{"formula": "rhombohedral Pd2Ni2Zn3", "sg": "R-3m", "xc": "MACE-MPA-0 (machine-learned potential)", "volume [Å³/atom]": 13.4}
{"formula": "orthorhombic ordered Cd0.75Hg0.25Te", "sg": "Amm2", "xc": "MACE-MPA-0+D3(BJ) (machine-learned potential)", "volume [Å³/atom]": 37.1}
{"formula": "cubic ordered Na0.25Li0.75CaTlSn", "sg": "P-43m", "xc": "hybrid DFT (HSE06)", "volume [Å³/atom]": 26.3}
{"formula": "triclinic RuAgO4", "sg": "P-1", "xc": "DFT-PBEsol", "volume [Å³/atom]": 12.2}
{"formula": "orthorhombic Cu2Zn3", "sg": "Fdd2", "xc": "DFT (r2SCAN)", "volume [Å³/atom]": 12.8}
{"formula": "BiTeCl", "sg": "P63mc", "xc": "r2SCAN+D3(BJ)", "volume [Å³/atom]": 33.1}
{"formula": "Cs2BaCdAs2", "sg": "P-4m2", "xc": "hybrid DFT (HSE06)", "volume [Å³/atom]": 38.4}
{"formula": "tetragonal BaCa3Sb2O", "sg": "I4mm", "xc": "DFT (LDA)", "volume [Å³/atom]": 26.6}
{"formula": "orthorhombic Cr2TiHf2N5", "sg": "Imm2", "xc": "SevenNet-0 (machine-learned potential)", "volume [Å³/atom]": 10.3}
{"formula": "monoclinic CaBi2O4", "sg": "C2/m", "xc": "SevenNet-l3i5 (machine-learned potential)", "volume [Å³/atom]": 18.0}
{"formula": "Rb2GeClIBr2", "sg": "Immm", "xc": "vdW-DF2", "volume [Å³/atom]": 40.9}
{"formula": "monoclinic Ca2Bi3", "sg": "C2/m", "xc": "PET-OMat-S (machine-learned potential)", "volume [Å³/atom]": 33.1}
{"formula": "alpha-GeSe", "sg": "Pnma", "xc": "rev-vdW-DF2", "volume [Å³/atom]": 23.5, "experimental value": "volume 22.57 Å³/atom (diffraction)"}
{"formula": "monoclinic Sc2Cr2CSi2", "sg": "C2/m", "xc": "SevenNet-0 (machine-learned potential)", "volume [Å³/atom]": 14.3}
{"formula": "monoclinic Ba2CPNBr2", "sg": "Cm", "xc": "vdW-DF3-opt2", "volume [Å³/atom]": 30.0}
{"formula": "NaCd2InS4", "sg": "Cm", "xc": "DFT (r2SCAN)", "volume [Å³/atom]": 25.9}
{"formula": "trigonal CdHg2Zn3Te6", "sg": "P31m", "xc": "MACE-MPA-0 (machine-learned potential)", "volume [Å³/atom]": 33.2}
{"formula": "monoclinic Pd7CuAu", "sg": "Cm", "xc": "AM05", "volume [Å³/atom]": 14.4}
{"formula": "TiAlN2", "sg": "P3m1", "xc": "PET-OMat-S (machine-learned potential)", "volume [Å³/atom]": 11.5}
{"formula": "PtAuAg2", "sg": "P-6m2", "xc": "MACE-MPA-0 (machine-learned potential)", "volume [Å³/atom]": 17.1}
{"formula": "tetragonal Sc5RuAu4", "sg": "P4/mmm", "xc": "SevenNet-l3i5 (machine-learned potential)", "volume [Å³/atom]": 19.3}
{"formula": "orthorhombic Fe3RuAl12", "sg": "Amm2", "xc": "SevenNet-0 (machine-learned potential)", "volume [Å³/atom]": 16.2}
{"formula": "Cs4Li4Se3S", "sg": "Cm", "xc": "DFT (r2SCAN)", "volume [Å³/atom]": 38.2}
{"formula": "triclinic CaMg3Hg4As4", "sg": "P1", "xc": "DFT-PBEsol", "volume [Å³/atom]": 23.5}
{"formula": "monoclinic Na2ScSbSe4", "sg": "P2/m", "xc": "vdW-DF", "volume [Å³/atom]": 26.2}
{"formula": "hexagonal Zr6GeBi2", "sg": "P-62m", "xc": "DFT (r2SCAN)", "volume [Å³/atom]": 22.7}
{"formula": "monoclinic InGa3Al2As6", "sg": "C2", "xc": "DFT-PBEsol", "volume [Å³/atom]": 23.5}
{"formula": "monoclinic ordered Mg0.25Cd0.5Zn0.25Te0.75S0.25", "sg": "Cm", "xc": "SCAN+rVV10", "volume [Å³/atom]": 29.7}
{"formula": "tetragonal SrIr2Ge2", "sg": "I4/mmm", "xc": "DFT-PBEsol", "volume [Å³/atom]": 18.7}
{"formula": "tetragonal AuCu2SiS4", "sg": "I-42m", "xc": "DFT-PBEsol", "volume [Å³/atom]": 18.1}
{"formula": "monoclinic ordered Tl2Zn0.5Hg0.5SnS4", "sg": "P2", "xc": "PET-OMat-S (machine-learned potential)", "volume [Å³/atom]": 29.0}
{"formula": "cubic Cs2NaTiCl6", "sg": "Fm-3m", "xc": "DFT-PBEsol", "volume [Å³/atom]": 27.3}